| Crystal | Symmetry | System | experimental value | Method | Remark | Result |
|---|---|---|---|---|---|---|
| SrPt2Bi2 | P21/m | - | - | r2SCAN | - | crystal density 11.62 g cm⁻³; cohesion energy 4.17 eV atom⁻¹; electronic DOS g(EF) 0.41 per eV per atom |
| TmZr5 intermetallic | P-62m | (11-22) face | - | r2SCAN | - | surface formation energy 1.76 J m-2 |
| MnRh intermetallic | Pm-3m | - | - | r2SCAN | - | modulus of elasticity in shear 66 GPa; Young modulus 175 GPa |
| NaCl-type MgSe | - | - | - | DD-r2SCANH with spin-orbit coupling | - | DD-r²SCANH direct–fundamental gap difference Eg,dir − Eg 1.01 eV |
| silver tungsten oxide (Ag2W2O7) | P-1 | - | - | HSE06 | - | calculated smallest direct gap 2.94 eV; calculated E_gap with SO coupling 2.83 eV |
| Ba3In2O5Cl2 | I4/mmm | - | - | evGW0 from r2SCAN | - | evGW0 direct band gap 4.50 eV |
| Ba2InSbTe5 | Pnma | - | - | r2SCAN | - | formation energy from the elements -1.11 eV atom⁻¹ |
| Cu2CdSiSe2S2 | C2 | neutral missing S atom (v_S), S-rich limit | - | r2SCAN | - | formation energy E_f 2.78 eV |
| thulium manganese oxide (TmMn2O6) | P-31m | - | - | r2SCAN+U | 4f moments left out | maximum local magnetic moment 2.53 μ_B; saturation magnetization 0.59 T; spin polarization ratio at the Fermi energy (absolute value) 100 %; FM stabilisation energy against the most favourable competing order 35 meV per magnetic atom |
| calcium yttrium telluride (Ca2Y3Te6) | C2/m | - | - | r2SCAN+rVV10 | - | B0 42 GPa |
| La3Co2TlSn6 intermetallic | Cmmm | (010) face | - | RPBE | on the LaTl side of (010), next to La | RPBE dissociative adsorption energy of CO2 (adjacent fragments) -1.03 eV |
| Sr7Cu44As23 | Fm-3m | - | - | r2SCAN | - | formation energy from the elements -0.29 eV atom⁻¹ |
| Cd2Zn2Te3Se | Cmm2 | - | - | r2SCAN | - | total magnetic moment per atom 0.00 μB/atom |
| LaAg(IO3)4 | Cc | - | - | r2SCAN+rVV10 | - | modulus of elasticity in shear 21 GPa; Young modulus 55 GPa |
| BaSb2Se4 | P2_1/c | - | - | r2SCAN | - | crystal density 5.40 g cm⁻³; energy relative to competing phases -16 meV/atom; cohesion energy 3.40 eV atom⁻¹ |
| cubic Pb2MgWO6 | - | - | - | r2SCAN | - | modulus of elasticity in shear 72 GPa; Young modulus 185 GPa |
| calcium tin oxide (CaSn2O3) | Pcca | (010) face | - | r2SCAN+rVV10 | - | valence band maximum below the vacuum level 5.62 eV |
| Cu16Hg7ReSi8Te24S8 | Cm | - | - | r2SCAN+rVV10 | - | modulus of elasticity in shear 24 GPa; Young modulus 64 GPa |
| Ba2ZnN2 | I4/mmm | neutral N vacancy, N-rich | - | r2SCAN | - | formation energy E_f 1.17 eV |
| BaIr2Zn2 | I4/mmm | - | - | r2SCAN | - | B0 104 GPa |
| modderite (CoAs) | - | - | volume 13.52 Å³/atom (diffraction) | r2SCAN | - | volume per atom 13.2 Å^3/atom |
| In2TeS4 | I4/m | (100) surface | - | r2SCAN | - | valence band maximum below the vacuum level 6.31 eV |
| Y2Cd intermetallic | I4/mmm | - | - | r2SCAN+rVV10 | - | calculated bandgap 0.00 eV |
| copper oxide (Cu3O2) | R-3m | - | - | r2SCAN | - | formation energy from the elements -0.49 eV atom⁻¹ |